{"compound": "CsCuO", "space_group": "#139", "method": "HSE06", "calculated band gap [eV]": 2.48}
{"compound": "(100) Hf2Nb3TiC6 surface", "space_group": "#12", "system": "9.5 Å film", "method": "BEEF-vdW", "remark": "doubtful", "mean density of states in a window of roughly ±0.2 eV centred on E_F [states/eV per atom]": 0.454}
{"compound": "powellite (CaMoO4)", "system": "(001) facet, 11.3 Å film", "method": "PET-MAD-S 1.6 (machine-learned potential)", "specific surface energy [J m⁻²]": 0.54}
{"compound": "LaCu2GaSn", "space_group": "P4/nmm", "system": "(100) surface, 8.7 Å film", "method": "r2SCAN+SOC", "mean density of states in a window of roughly ±0.2 eV centred on E_F [states/eV per atom]": 0.662}
{"compound": "MoReS3Se", "space_group": "#25", "system": "bismuth incorporated on the rhenium sublattice (Bi_{Re}) (next to 4 S and 2 Se), 1 in 4", "method": "vdW-DF3-opt1", "remark": "doubtful: it includes the strain energy of another functional's geometry", "energy of substitution [eV]": 3.01}
{"compound": "MgB2C2", "space_group": "#58", "method": "PBEsol", "calculated largest spacing between adjacent energy levels near the Fermi level [eV]": 1.202, "calculated electronic gap between occupied and empty levels [eV]": 1.202}
{"compound": "(010) Mn2Rh3Si surface", "space_group": "#65", "system": "6.3 Å film", "method": "PBEsol", "mean density of states in a window of roughly ±0.2 eV centred on E_F [states/eV per atom]": 0.774, "spin polarization near E_F [%]": 17.47, "maximum atom-resolved spin moment [μ_B]": 3.949}
{"compound": "juangodoyite Na2CuC2O6", "space_group": "P21/c", "system": "Li substituting for Na, 1 in 8", "method": "PBEsol+DMFT", "highest long-lived on-site d-electron moment in the paramagnetic (PM) phase [μ_B]": 0.839, "largest instantaneous d-shell moment m_inst [μ_B]": 0.929}
{"compound": "Bi2SSeI2", "space_group": "#6", "system": "isolated sheet, 3 layers", "method": "HSEsol", "remark": "doubtful", "CBM depth below vacuum [eV]": 4.49}
{"compound": "WAlO4", "space_group": "#65", "method": "HISS", "remark": "doubtful: the average over energy may be far from the value at the Fermi level itself, and can even change the other way", "mean density of states in a window of roughly ±0.4 eV centred on E_F [states/eV per atom]": 0.050}
{"compound": "Na2AgAsS4", "space_group": "Pmn21", "method": "LDA", "remark": "doubtful: it includes the strain energy of another functional's geometry", "formation energy [eV atom⁻¹]": -0.54}
{"compound": "Y2Ir3PdGa4", "space_group": "#115", "method": "r2SCAN+SOC", "mean density of states in a window of roughly ±0.4 eV centred on E_F [states/eV per atom]": 0.514}
{"compound": "Ba6In2O", "space_group": "#14", "method": "r²SCAN", "mean density of states in a window of roughly ±0.4 eV centred on E_F [states/eV per atom]": 0.936}
{"compound": "(100) MgLa2 surface", "space_group": "#63", "system": "5.7 Å film", "method": "HSE12s", "work function φ [eV]": 2.92}
{"compound": "Ga5P2As3", "space_group": "#44", "method": "WC", "CBM effective mass [m_e]": 0.06}
{"compound": "Nb2MoNi", "space_group": "#123", "method": "r2SCAN+SOC", "mean density of states in a window of roughly ±0.4 eV centred on E_F [states/eV per atom]": 0.907}
{"compound": "Fe3Rh4Cu", "space_group": "#123", "system": "nickel incorporated on the copper sublattice (Ni_{Cu}), 1 in 4", "method": "r²SCAN", "mean density of states in a window of roughly ±0.4 eV centred on E_F [states/eV per atom]": 0.467, "spin polarization near E_F [%]": -45.05, "total spin moment m_s of the cell [μ_B]": 56.52, "maximum atom-resolved spin moment [μ_B]": 3.478}
{"compound": "NbIr3", "space_group": "P63/mmc", "method": "TM", "remark": "doubtful: it includes the strain energy of another functional's geometry", "formation energy [eV atom⁻¹]": -0.63}
{"compound": "InCrO3", "space_group": "R-3", "expt.": "InCrO3 (Pnma): ordered moment 2.5 μB (for Cr, 1.5 K, neutron powder diffraction)", "method": "SCAN+rVV10", "maximum atom-resolved spin moment [μ_B]": 2.843}
{"compound": "BaAgBi", "space_group": "#187", "system": "neutral interstitial krypton (Kr_{i}), 24-atom cell", "method": "HSE06", "mean density of states in a window of roughly ±0.4 eV centred on E_F [states/eV per atom]": 0.090}
{"compound": "Ca3Pd2Ga3Ge", "space_group": "#157", "system": "neutral germanium-on-gallium antisite (Ge_{Ga}), 27-atom cell", "method": "WC", "mean density of states in a window of roughly ±0.4 eV centred on E_F [states/eV per atom]": 0.396}
{"compound": "Yb8AlPt7Bi8", "space_group": "#115", "system": "far pair", "method": "r²SCAN", "minimum Al–Al separation [Å]": 6.740}
{"compound": "(110) cubic CeO2 surface", "system": "9.5 Å film", "expt.": "bulk CeO2 (cubic fluorite, Fm-3m): smallest direct gap 3.27 eV (powder, UV-vis absorption)", "method": "HISS", "calculated min. direct gap [eV]": 3.930}
{"compound": "Li6Nb2PO6", "space_group": "#1", "system": "middle pair", "method": "WC", "remark": "doubtful: the moment doesn't fit the electron count, so bands are partly filled on this k-mesh", "total spin moment m_s of the cell [μ_B]": 0.667, "maximum atom-resolved spin moment [μ_B]": 0.244}
{"compound": "(110) AgBSe2 surface", "space_group": "#122", "system": "4.0 Å film", "method": "HSE06", "calculated min. direct gap [eV]": 3.125}
{"compound": "In4AlN5", "space_group": "Cm", "system": "(010) surface, 5.1 Å film", "method": "r2SCAN+D3(BJ)", "VBM depth below vacuum [eV]": 5.17}
{"compound": "(101) RhCoP surface", "space_group": "#129", "system": "9.0 Å film", "method": "LDA", "calculated band gap [eV]": 0.00}
{"compound": "MnGaGe", "space_group": "P4/nmm", "system": "Si substituting for Ge, 1 in 8", "method": "r²SCAN", "remark": "doubtful: the cells may be in different spin or electronic states, so their differences needn't come from the stated change", "lattice parameter along the a axis [Å]": 3.909, "lattice constant c [Å]": 5.886, "mean distance between the dopant and its 9 nearest neighbours [Å]": 2.603, "relative change in volume per atom [%]": -6.327}
{"compound": "(010) K2Ni3Se4 surface", "space_group": "#70", "system": "10.4 Å film", "method": "r²SCAN", "work function φ [eV]": 4.10}
{"compound": "Al3GaSe6", "space_group": "Cm", "method": "PBEsol+D3(BJ)", "remark": "doubtful: it includes the strain energy of another functional's geometry", "mixing energy relative to Ga2Se3 and Al2Se3 in the I41md structure [meV/atom]": 1.369}
{"compound": "TaPt", "space_group": "Cmcm", "system": "(110) surface, 10.8 Å film", "method": "r²SCAN", "specific surface energy [J m⁻²]": 2.21}
{"compound": "(010) Ca2Fe2Ge2N surface", "space_group": "#12", "system": "9.8 Å film", "method": "r2SCAN+rVV10", "remark": "doubtful: it includes the strain energy of another functional's geometry", "specific surface energy [J m⁻²]": 1.80}